Calculated properties

* MgZn3Te4 (space group P3m1), (11-20) surface, 8.7 Å film: DFT (r2SCAN) calculated lowest direct bandgap 2.696 eV [experimental value: bulk MgZn3Te4 (alloy, F-43m): band gap = 2.4 eV (UV-vis-NIR transmittance)]
* B2S2O9 (space group C2, monoclinic), sheet, 3L: HSE06+D3 calculated lowest direct bandgap 9.476 eV
* Bi2Ca3NaH (space group Immm, orthorhombic), (010) face, 9.4-Å-thick slab: hybrid DFT (HSE06) calculated lowest direct bandgap 0.952 eV
* ZrCu2Tl2S4 (space group C2/m, monoclinic), (010) face, 7.4-Å-thick slab: DFT (r2SCAN) calculated lowest direct bandgap 1.627 eV
* AsSe2 (space group C2/m, monoclinic), sheet, 5L: rVV10 calculated lowest direct bandgap 0.724 eV
* Zn2CdMgTe4 (space group P3m1, trigonal), (11-20) face, 6.6-Å-thick slab: DFT-LDA calculated lowest direct bandgap 2.269 eV
* AlGaInAs3 (space group P3m1, trigonal), (11-20) face, 4.1-Å-thick slab: hybrid DFT (HSE06) calculated lowest direct bandgap 2.568 eV
* SnFr2I4 (space group I4/mmm, tetragonal), (100) face, 15.3-Å-thick slab: hybrid DFT (HSE06) calculated lowest direct bandgap 1.760 eV
* ThCs2Cl6 (space group Fm-3m, cubic), (111) face, 6.2-Å-thick slab: HSEsol calculated lowest direct bandgap 6.631 eV
* RbHS (space group R3m), (11-20) surface, 10.3 Å film: MVS calculated lowest direct bandgap 4.088 eV
* K2Ag2GeS4 (space group Fddd), (001) surface, 10.4 Å film: HSE12s calculated lowest direct bandgap 3.328 eV
* SnLa2BaO6 (space group P21/c, monoclinic), (001) face, 8.7-Å-thick slab: DFT (PBEsol) calculated lowest direct bandgap 2.822 eV
* Ga2In2P3As (space group Cm, monoclinic), (010) face, 10.1-Å-thick slab: SCAN+rVV10 calculated lowest direct bandgap 1.601 eV
* Li3LaAs2 (space group P-3m1), (10-10) surface, 11.2 Å film: HSE12s calculated lowest direct bandgap 0.917 eV
* Sr5SnSe6 (space group C2/m): DFT (PBEsol) calculated lowest direct bandgap 2.174 eV
* In2BaTe4 (space group I422, tetragonal), (100) face, 4.2-Å-thick slab: r²SCAN+D3(BJ)-ATM calculated lowest direct bandgap 2.058 eV
* NiFr2Cl6 (space group Fm-3m, cubic), (110) face, 3.6-Å-thick slab: hybrid DFT (HSE06) calculated lowest direct bandgap 2.305 eV
* NbRhO4 (space group I41md, tetragonal), (110) face, 11.9-Å-thick slab: hybrid DFT (HSE06) calculated lowest direct bandgap 2.363 eV
* SrTe (space group P63/mmc): evGW0@PBEsol calculated lowest direct bandgap 3.354 eV [experimental value: SrTe (Fm-3m): smallest direct gap = 3.6 eV (optical spectroscopy)]
* Pb3SSe2 (space group P21/m, monoclinic), (010) face, 8.5-Å-thick slab: hybrid DFT (HSE06) calculated lowest direct bandgap 1.909 eV
* CsRbY2Se4 (space group P-6m2), (11-20) surface, 8.4 Å film: DFT (PBEsol) calculated lowest direct bandgap 2.112 eV
* Zn2SrCs2Se4 (space group C2/m, monoclinic): hybrid DFT (HSE06) calculated lowest direct bandgap 2.783 eV
* Al2GaB2N5 (space group Imm2, orthorhombic), (010) face, 7.1-Å-thick slab: sX-LDA calculated lowest direct bandgap 2.440 eV
* antimony thiophosphate (SbPS4) (space group C2221, orthorhombic), (110) face, 5.4-Å-thick slab: HISS+SOC calculated lowest direct bandgap 3.640 eV